{"formula": "delta′-NbN", "sg": "P6_3/mmc, no. 194", "case": "uniaxially strained by +1.6% along [1-100]", "xc": "GGA-PBEsol", "average volume per atom [A^3/atom]": 10.7, "expt.": "unstrained NbN (P63/mmc): volume 10.55 Å³/atom (diffraction)"}
{"formula": "spinel FeCr2S4", "sg": "Fd-3m", "xc": "GGA-PBE", "average volume per atom [A^3/atom]": 17.3, "expt.": "volume 17.85 Å³/atom (diffraction)"}
{"formula": "C5 Hf2 Mo2 W1", "sg": "R-3m, no. 166", "xc": "PET-OMat-S (machine-learned potential)", "bulk modulus B [GPa]": 289}
{"formula": "Cs2 I6 Pb1 Sn1", "sg": "P4/mmm, no. 123", "xc": "GGA-PBE", "unit cell dimension a [Å]": 6.358, "unit-cell parameter c [Å]": 12.71, "density ρ [g/cc]": 4.373, "mean nearest-neighbor separation [Å]": 3.424}
{"formula": "Pt3 S2 Se4", "sg": "C2/m, no. 12", "xc": "rev-vdW-DF2", "average volume per atom [A^3/atom]": 20.1}
{"formula": "Mo1 S1 Se3 Ta1", "sg": "P3m1, no. 156", "case": "+0.5% biaxial strain parallel to (0001)", "xc": "PBE+D3(BJ)", "relative change in the (0001) interplanar spacing [%]": -0.160}
{"formula": "Ga2 In1 O6 Sc1", "sg": "R3, no. 146", "xc": "r²SCAN", "remark": "doubtful: it includes the strain energy of another functional's geometry", "E_form [eV atom⁻¹]": -2.43}
{"formula": "ordered Hf0.25Zr0.5Ti0.25O2", "sg": "P2, no. 3", "case": "+2.25% [010]/[001] shear strain", "xc": "GGA-PBE", "calculated minimum direct band gap [eV]": 3.013}